Calculated properties

## Ta4Ni5Sn5 [I-4, tetragonal], neutral argon interstitial, 28 atoms per supercell
HSE06 hybrid DFT results
calculated widest gap near the Fermi level: 0.525 eV
calculated gap between filled and empty levels: 0.525 eV

## Sr2FeAuO6 [R-3, rhombohedral]
PBEsol+DMFT results
remark: not the ground state
largest lasting moment of a d shell in the paramagnet: 4.401 μB
largest instantaneous moment of a d shell: 4.472 μB

## MgSeO4 [Pnma, orthorhombic], phosphorus-on-oxygen substitution (site 3 of 3), 1 out of 32
r2SCAN meta-GGA results
substitution energy: 5.16 eV

## Sc2InN3 [Pmmn]
DFT-LDA results
calculated smallest direct gap: 0.895 eV

## CdZnSe2 [Pmn21]
HSE06 hybrid DFT results
calculated smallest direct gap: 1.806 eV
observed: CdZnSe2 (alloy, F-43m): band gap 2.1 eV (experimental value quoted from Adachi's 2009 compilation)

## Ca2SF2, film, in (11-20) orientation,, slab thickness of about 10 Å, surface indexed in the ordered cell
GGA-PBEsol results
electron affinity: 1.52 eV

## Ta4ZnC2P [P-6m2, hexagonal], germanium-on-carbon substitution, 1 out of 8
r2SCAN meta-GGA results
lattice constant a: 3.274 Å
lattice constant c: 12.42 Å
mean distance from the doped site to its 6 nearest neighbours: 2.425 Å
change in volume per atom: 3.569 %

## CaSi2 [I4_1/amd, tetragonal], barium-on-calcium substitution, 1 out of 10
PET-MAD-S 1.6 (machine-learned potential) results
substitution energy: 0.27 eV

## FeCo7 [P-6m2, hexagonal]
PET-OMat-S (machine-learned potential) results
bulk modulus: 128 GPa

## InAl3P4 [R3m, rhombohedral], neutral phosphorus vacancy (site 2 of 4), 32 atoms per supercell
HISS results
remark: doubtful
calculated widest gap near the Fermi level: 0.724 eV
net spin moment of the cell: 0.500 μB
largest spin moment on one atom: 0.053 μB

## LaYTl2S4 [P2/m, monoclinic], neutral lanthanum on the thallium site (site 1 of 2), 32 atoms per supercell
DD-r2SCANH results
remark: doubtful: the moment doesn't fit the electron count, so bands are partly filled on this k-mesh
calculated widest gap near the Fermi level: 1.941 eV
calculated gap between filled and empty levels: 0.000 eV
net spin moment of the cell: 1 μB
largest spin moment on one atom: 0.331 μB

## HfV2H4 [I4_1/a, tetragonal], nickel-on-vanadium substitution, 25% Ni doping
r2SCAN+SOC results
density of states within about 0.4 eV of the Fermi level: 0.433 states/eV per atom